Calculated properties

formula & symmetry & case & method & remark & result & experiment \\
\hline
VCo3B2 & P6/mmm & - & LDA & - & density of states N(E) averaged over approximately EF ± 0.2 eV 0.813 states/eV per atom & - \\
GaSeS & P1, triclinic & - & HISS & - & computed minimum direct band gap 2.115 eV; hole conductivity effective mass (directional harmonic mean) 0.941 m₀ & - \\
VTi5Al2 & R-3m & - & HSE06 & - & density of states N(E) averaged over approximately EF ± 0.2 eV 0.384 states/eV per atom; spin polarisation in the vicinity of the Fermi level -23.69 %; largest local magnetic moment (spin contribution) 2.347 Bohr magnetons & - \\
Y2H2FBr3 & P3m1, trigonal & - & LDA & - & CBM effective mass 1.59 m₀ & - \\
Ta4Ru2NiAl9 & P4mm, tetragonal & - & HSE06 & - & density of states N(E) averaged over approximately EF ± 0.4 eV 0.455 states/eV per atom & - \\
InAs & P-6m2, hexagonal & - & rev-vdW-DF2 & - & average volume per atom 23.3 Å³ per atom & InAs (F-43m): volume 27.79 Å³/atom (diffraction) \\
YPd2Sn2 & P4/nmm, tetragonal & - & HSE06 & - & average volume per atom 21.5 Å³ per atom & - \\
FeZnPb2O6 & R3, rhombohedral & -1.5% [0001] uniaxial strain & HSE06 & - & total magnetic moment per atom 0.40 Bohr magnetons per atom & - \\
C10H14O4Pt & P-1, triclinic & - & HSE06+D3 & - & lattice constant a 5.792 Å; cell length b 6.886 Å; lattice constant c 7.891 Å; D_calc 2.409 g/cc; nearest-neighbor distance averaged over all atoms 1.171 Å; minimum first-shell coordination distance d_min of Pt 1.982 Å & a = 5.724, b = 7.075, c = 7.942 Å (single crystal, 200 K, single-crystal X-ray diffraction, on the paper's own axes) \\
MoCl3 & Pm-3m, cubic & at 0.5 GPa & PET-OMAD-S (machine-learned potential) & - & average volume per atom 26.1 Å³ per atom & MoCl3 (C2/c) at ambient pressure: volume 22.32 Å³/atom (diffraction) \\
Ti2CuAl2 & R3m, rhombohedral & -2% [0001] uniaxial strain & r2SCAN & - & average volume per atom 15.6 Å³ per atom & - \\
TiBi & P6_3/mmc, hexagonal & initialized in the P63/mmc phase & r2SCAN & - & heat of formation -0.13 eV/atom & - \\
TiCoIrAg & P4_222, tetragonal & - & PET-OMat-S (machine-learned potential) & - & lowest zone-center optical phonon frequency (negative if imaginary) -47.02 cm^-1 & - \\
Pt2NiAgCo8 & P2/m, monoclinic & +1% [010] uniaxial strain & PBEsol & - & average volume per atom 11.9 Å³ per atom & - \\
K2NiH4 & I4/mmm & +1.5% shear strain between [001] and [100] & DD-PBE0 & - & computed E_gap 4.72 eV & - \\
Nb5RuGe2 & P-4m2, tetragonal & - & r2SCAN & - & density of states N(E) averaged over approximately EF ± 0.2 eV 0.437 states/eV per atom & - \\
SrCaNb2O6 & Pmn21 & - & r2SCAN & - & longest center-to-vertex distance in the Sr coordination polyhedron 2.795 Å & - \\
LaAlTiO5 & C2/c, monoclinic & +3% isotropic strain within the (001) plane & HSE06 & - & lattice constant a 7.052 Å; cell length b 9.209 Å; lattice constant c 7.092 Å; D_calc 4.682 g/cc; nearest-neighbor distance averaged over all atoms 1.885 Å; minimum first-shell coordination distance d_min of La 2.333 Å & - \\
MnPt3Ni4 & P4/mmm & +1% biaxial strain in the (001) plane, other dimensions held & r2SCAN & not the ground state & total magnetic moment per atom 1.06 Bohr magnetons per atom & - \\
Co8BC3 & C2/m, monoclinic & spins antiparallel between neighbouring (010) planes & HSE06 & - & computed E_gap 0.00 eV & - \\
RbVBr6 & F-43m, cubic & uniaxially strained by +4.5% along [001], zero transverse strain & r2SCAN & - & computed minimum direct band gap 0.448 eV & - \\
LaGaO3 & Pm-3m & - & r2SCAN & - & heat of formation -2.97 eV/atom & - \\
SrCa7Ni4 & P1, triclinic & +1.5% isotropic strain within the (100) plane & r²SCAN+rVV10 & - & computed E_gap 0.00 eV & - \\
Cr5PtPdNi3 & Amm2, orthorhombic & - & PBEsol & doubtful & D_calc 10.25 g/cc; nearest-neighbor distance averaged over all atoms 2.472 Å; lattice constant a 3.753 Å; cell length b 3.569 Å; lattice constant c 17.84 Å; average of the 12 shortest interatomic distances from the Cr site 2.568 Å & - \\
Sb2Se5 & C2/m, monoclinic & keeping the As2Se5 lattice & HSE06+D3(BJ) & - & computed E_gap 0.00 eV & - \\
Ta2IrNi8 & C2/m & +0.75% biaxial strain in the (001) plane & r2SCAN & - & average volume per atom 12.1 Å³ per atom & - \\
Ag2AuSn & P4/mmm, tetragonal & - & SCAN & - & density of states N(E) averaged over approximately EF ± 0.2 eV 0.298 states/eV per atom; ⟨vF⟩ 11.85 10⁵ m/s & - \\
AlB2-type TiB2 & P6/mmm & - & r2SCAN & - & average volume per atom 8.5 Å³ per atom & volume 8.59 Å³/atom (diffraction) \\
CdS & R3m, rhombohedral & +3% [1-100] uniaxial strain & PET-OMat-S+D3(BJ) (machine-learned potential) & - & energy difference ΔE with respect to the unstrained lattice 3.304 meV per atom; uniaxial normal stress (compression negative) 1.429 GPa & - \\
Ta2WMoSe8 & P-6m2, hexagonal & uniaxially strained by +1.6% along [11-20], zero transverse strain & r²SCAN+D3(BJ) & - & density of states N(E) averaged over approximately EF ± 0.4 eV 0.352 states/eV per atom; energy difference ΔE with respect to the unstrained lattice 2.849 meV per atom; uniaxial normal stress (compression negative) 2.725 GPa & - \\
Sr4Ru2CoNiSi4 & Fmm2, orthorhombic & - & r2SCAN & - & density of states N(E) averaged over approximately EF ± 0.4 eV 0.537 states/eV per atom & - \\
Rb2Ag2TiSe4 & C222, orthorhombic & - & HSE06 & - & computed E_gap 2.24 eV & - \\